First-principles data

At the rVV10 level, AlBN$_{2}$ (P-6m2, #187) shows an average volume per atom of 11.7 Å³/atom. According to PBEsol, BaZrO$_{2}$Cl$_{2}$ (P4mm, #99) has an average volume per atom of 18.7 Å³/atom. At the PBE level, ZrNbC$_{2}$ (zirconium niobium carbide) (P4/mmm, #123) shows an average volume per atom of 12.1 Å³/atom. According to revTPSS, YCuAs$_{2}$ (yttrium copper arsenide) (P4/nmm, #129) has an average volume per atom of 18.3 Å³/atom. As measured, it has a volume of 18.67 Å³/atom (293 K, diffraction). At the PBEsol level, Na$_{2}$LiScF$_{6}$ (sodium lithium scandium fluoride) (Fm-3m, #225) shows an average volume per atom of 12.4 Å³/atom. According to MACE-MPA-0 (machine-learned potential), Rb$_{3}$CrBr$_{6}$ (rubidium chromium bromide) (I4/mmm, #139) (at 4 GPa) has an average volume per atom of 35.1 Å³/atom. At the PBE level, TiW (Cmmm) shows an average volume per atom of 16.2 Å³/atom. At the LDA level, the Y-Ag-Al compound YAg$_{2}$Al$_{3}$ (P6/mmm, #191) shows an average volume per atom of 18.1 Å³/atom. At the PBEsol level, CrVO4-type PVO4 (Cmcm) (no spin) shows an average volume per atom of 9.9 Å³/atom. Experimentally, PVO4 (Cmcm) has a volume of 10.65 Å³/atom (diffraction). At the RPBE level, HfNbCN (R3m, #160) (-1% uniaxial strain along [0001]) shows an average volume per atom of 11.8 Å³/atom. According to PET-OMat-S+D3(BJ) (machine-learned potential), Pb2SiGeN4 (P3m1) (+1% biaxial strain in the (0001) plane) has an average volume per atom of 15.9 Å³/atom. At the PET-OMat-S (machine-learned potential) level, the Nb-W compound NbW (Cmmm, #65) (+1.5% uniaxial strain along [010]) shows an average volume per atom of 17.1 Å³/atom. According to PBE, ordered In$_{0.25}$Ga$_{0.75}$As (R3m, #160) has an average volume per atom of 25.2 Å³/atom. At the PBEsol level, the Eu-Tl compound EuTl$_{2}$ (P6$_{3}$/mmc, #194) shows an average volume per atom of 28.5 Å³/atom. As measured, EuTl2 (P63/mmc) has a volume of 29.14 Å³/atom (diffraction). At the PET-OMAD-S (machine-learned potential) level, Li$_{2}$AgGe (lithium silver germanide) (R-3m, #166) (at 6 GPa) shows an average volume per atom of 13.6 Å³/atom. Experimentally, Li2AgGe (R-3m) at ambient pressure has a volume of 15.20 Å³/atom (150 K, diffraction). At the PET-OMat-S (machine-learned potential) level, TaC (tantalum carbide) (P6$_{3}$mc, #186) shows an average volume per atom of 14.1 Å³/atom. Experimentally, TaC (Fm-3m) has a volume of 11.04 Å³/atom (diffraction).